First-principles data

We ran PBEsol on orthorhombic C3Si (No. 51) and found that its lowest ω_opt(Γ) (< 0 if imaginary) is 236.1 1/cm.

When hexagonal Ta4Ti3 intermetallic (No. 191) is calculated with SevenNet-l3i5 (machine-learned potential), the volume is 18 Å³ per atom.

We ran MS-B86bl on NbSn2S2Se4 (P3m1) (remark: doubtful: it includes the strain energy of another functional's geometry) and found that its enthalpy of formation is -0.4 eV/atom.

When hexagonal YNiZn4 intermetallic (No. 187) is calculated with OFR2, the volume is 16 Å³ per atom.

When monoclinic Ga8P3As4Sb (No. 6) is calculated with GFN1-xTB (tight binding), the K0 is 61 GPa.

When Li2TeS3 (Cc) is calculated with rev-vdW-DF2, the calculated VBM–CBM gap is 1.4 eV. In the lab, Li2TeS3 (P21/c) shows an optical gap of 1.95 eV (at an unstated temperature, from the optical absorption spectrum).

When tetragonal Ca2SbBr (No. 123) is calculated with MACE-MPA-0 (machine-learned potential), the enthalpy of formation is -1.4 eV/atom.

When MgAl2Se4 (R-3m) is calculated with r2SCAN+D3(BJ), the volume is 24 Å³ per atom.

When SnTe2 (P-3m1) is calculated with r2SCAN+rVV10, the volume is 31 Å³ per atom.

When NiAs-type barium oxide (No. 194) (+2.4% strain applied along the [1-100] axis) is calculated with PBEsol+D3(BJ)+SOC, the lowest ω_opt(Γ) (< 0 if imaginary) is 85.41 1/cm.

When orthorhombic zirconium bismuth selenide (ZrBiSe) (No. 71) (fixed ZrSbSe cell) is calculated with r2SCAN (remark: without LO-TO splitting), the top zone-centre optical mode is 233 1/cm.

When cubic platinum bismuth sulfide (PtBiS) (No. 198) is calculated with PET-OMAD-S (machine-learned potential), the longitudinal sound velocity vl (polycrystalline) is 3.719 km s⁻¹, the aggregate shear-wave velocity VS is 1.826 km s⁻¹ and the Debye temperature (elastic) is 222.4 K.

We ran HLE17 on cubic titanium rhodium arsenide (TiRhAs) (No. 216) and found that its calculated VBM–CBM gap is 0.9 eV.

We ran PBEsol on tetragonal sodium aluminum hafnium oxide (NaAlHfO4) (No. 82) (remark: doubtful) and found that its hole effective mass (harmonic mean over directions) is 3.797 m_0.

When orthorhombic MgSnPAs (No. 24) is calculated with PET-MAD-S 1.6 (machine-learned potential), the volume is 26 Å³ per atom.

When orthorhombic scandium indium aluminum nitride (ScIn2AlN4) (No. 38) (at 4 GPa) is calculated with PBE0, the calculated VBM–CBM gap is 3.1 eV.